DFT results

crystal & symmetry & system & functional & remark & result & experiment \\
\hline
AlTaO4 & C2/m & (001) surface, 12.3 Å film & r2SCAN+D3(BJ)-ATM & - & surface formation energy 1.1 J/m² & - \\
WMoGeSi3 & P4mm & Ga substituting for Ge, 1 in 4 & DFT-PBE & - & a-axis lattice constant 3.247 Å; c 8.013 Å; ⟨dNN⟩ (dopant site, 10-fold coordination) 2.688 Å; volume change per atom 0.018 % & - \\
RbNiCl3 & P63/mmc & neutral Cl vacancy, 30-atom cell & DFT-r2SCAN & - & net μ_spin per cell 11 μB; largest atomic spin magnetic moment 1.580 μB & - \\
3R-MoS₂ & #160 & 2D sheet, 1 layer & DFT-HSE06 & doubtful: the step to a band edge, which was taken from another method's bands, may not hold here & ionization potential 6.3 eV & MoS2 (2H monolayer, P63/mmc): ionisation energy = 6.02 eV (monolayer, UPS) \\
Al₅PAs₃Sb & #160 & Ge_As (site 1 of 3), 1 in 12 & r2SCAN+rVV10 & - & calculated widest gap in the density of states around EF 0.854 eV; calculated gap between the highest occupied and lowest unoccupied levels 0.000 eV & - \\
Zn2PBr & P3m1 & sheet, 2 layers & PBEsol+D3(BJ) & - & energy of cleavage 0.5 J/m² & - \\
Ge5SSe2Te2 & Cm & (010) surface, 6.0 Å film & HSEsol & doubtful: the cell's symmetry or starting geometry may have kept it from a lower structure & electron affinity χ 4.2 eV & - \\
SiC & #187 & 2D sheet, 2 layers & DFT-r2SCAN & doubtful & electron affinity χ 2.6 eV & SiC (6H, P63mc): electron affinity = 3.7 eV (300 K) \\
InGaO₃ & #155 & - & MACE-MPA-0 (machine-learned potential) & - & volume per atom 12 A^3/atom & InGaO3 (P63/mmc): volume = 11.42 Å³/atom (diffraction) \\
AgSe3 & Im-3m & - & revPBE+D3(BJ) & - & Poisson's ratio (Voigt–Reuss–Hill average) 0.358; polycrystalline longitudinal sound velocity 4.073 km/s; shear sound speed (polycrystalline) 1.918 km/s; Debye temperature (elastic) 235.6 K & - \\
LuNi2B2C & I4/mmm & (100) surface, 8.7 Å film & MACE-MPA-0 (machine-learned potential) & - & surface formation energy 2.1 J/m² & - \\
Al3As2Sb & Imm2 & (100) surface, 8.3 Å film & DFT-PBE & - & ionization potential 5.0 eV & - \\
CsRbKCrF₆ & #216 & Cs_Rb⁰, 40-atom cell & DFT-r2SCAN & - & average nearest-neighbor outward relaxation at the defect site 0.041 Å; maximum atomic displacement in the host lattice 0.043 Å & - \\
Ga4AlP5 & Imm2 & (100) surface, 7.8 Å film & DFT-PBEsol & - & electron affinity χ 4.2 eV & - \\
ThGeSe & I4/mmm & - & DFT-r2SCAN & - & a-axis lattice constant 4.062 Å; c 17.63 Å & - \\
Sn₃C₂Ge & #186 & - & DFT-r2SCAN & - & a-axis lattice constant 3.784 Å; c 19.19 Å & - \\